Computed values

Within N12-SX, KMgRhCl6 (P312) (on the lattice of RbMgRhCl6) is found to have a computed smallest direct gap of 3.758 eV.
Within PBEsol, m-hafnium(IV) oxide (4 GPa) (remark: without LO-TO splitting) is found to have a highest zone-center phonon frequency of 765 cm-1. In experiments on HfO2 (P21/c) at ambient pressure, the highest zone-centre phonon is 773 cm⁻¹ (Raman scattering).
MgSrAu2Zn2 (P-3m1) was studied in PBEsol, where its elastic constant C33 equals 76.56 GPa, its elastic constant C44 equals 19.82 GPa, its Drude plasma energy (mean over directions) equals 5.975 eV, its Drude plasma energy (in the basal plane) equals 6.700 eV, its Drude plasma energy (along c) equals 4.161 eV and its resistivity times mean free path, ρλ (mean over directions) equals 12.18 10⁻¹⁶ Ω m².
In2BN2P (Imm2) was studied in EV93 (remark: doubtful: the gap is so narrow that the bands may be inverted), where its mean electron effective mass equals 0.09 m_e.
Within r2SCAN, Fe₂Ni (Fd-3m) (remark: doubtful; without LO-TO splitting) is found to have a highest zone-center phonon frequency of 486 cm-1.
Ti₃Ru (Immm) (lattice fixed to that of Zr₃Ru) was studied in PBEsol, where its lowest optical phonon at the zone centre (negative if imaginary) equals 80.23 cm⁻¹.
ordered Hf₀.₅Zr₀.₅S₀.₇₅Se₁.₂₅ (P3m1) (ε_biax = -1.5% in the (0001) plane) was studied in rVV10, where its volume equals 24.2 Å³/atom.
Cs₂KRhCl₆ (Fm-3m) was studied in rSCAN (remark: doubtful: it includes the strain energy of another functional's geometry), where its formation energy equals -1.71 eV/atom.
Within vdW-DF-cx, TiCuAl (Immm) is found to have a density of states within about 0.2 eV of the Fermi level of 0.967 states/eV per atom.
Within r2SCAN, GaBP₂ (Cm) is found to have a hole mass (harmonic mean over directions) of 0.319 m_e, a highest zone-centre vibration of the computed cell of 735.9 cm⁻¹ and an energy of mixing from GaP and BP in the P63mc structure of 136.9 meV/atom.
AgCuHgGeS₄ (I-4) was studied in rSCAN, where its volume equals 21.5 Å³/atom.
Ti₂AgH₂ (I4/mmm) was studied in HSE06 (remark: without LO-TO splitting), where its highest zone-center phonon frequency equals 1392 cm-1.
Ga₅Sb₃Se₃ (Pmm2) was studied in PET-OMAD-S (machine-learned potential), where its volume equals 27.7 Å³/atom.
Ti₄IrPt (P4/mmm) was studied in vdW-DF2, where its density of states within about 0.2 eV of the Fermi level equals 0.612 states/eV per atom.
BaPtBiO₆ (P312) was studied in HSE06 (remark: doubtful: the run may have ended in a false, metastable or unconverged electronic or spin state; without LO-TO splitting), where its highest zone-center phonon frequency equals 712 cm-1.
Within HSE06, fluorite-type nickel disilicide (ε_biax = +1% in the (001) plane) (remark: without LO-TO splitting) is found to have a highest zone-center phonon frequency of 352 cm-1.
Na₂TlInCl₄ (P2/m) (lattice fixed to that of Na₂TlInBr₄) was studied in LDA, where its computed band gap equals 2.77 eV.
ZrNbMo₄ (P-3m1) was studied in OFR2, where its density of states within about 0.2 eV of the Fermi level equals 0.667 states/eV per atom.
Cu₃Zn₂Al (Cmmm) was studied in HSE06, where its volume equals 13.0 Å³/atom.
Within HSE06, InGa₂Al₃Sb₆ (P3m1) (2 GPa) is found to have a lattice constant a of 4.346 Å, a lattice constant c of 21.34 Å, a density of 5.069 g/cm³, a mean distance to the nearest neighbour of 2.646 Å, a shortest distance from Al to its first shell of neighbours of 2.630 Å and a longest distance from Al to its first shell of neighbours of 2.654 Å.
Within HSE06, MnMo₂Al₃ (Cmmm) (remark: not the ground state) is found to have a volume of 15.1 Å³/atom.
Within HSE06, ordered Hf₀.₅Zr₀.₅O₂ (Pmn2₁) (ε_[100] = +3%, uniaxial) is found to have a computed smallest direct gap of 4.973 eV.
NaMg₂Cd₂P₃ (R-3m) was studied in PBEsol (remark: without LO-TO splitting), where its highest zone-center phonon frequency equals 373 cm-1.
Y3Ag2Ga (P4/mmm) was studied in HSE12s, where its bulk modulus equals 66 GPa.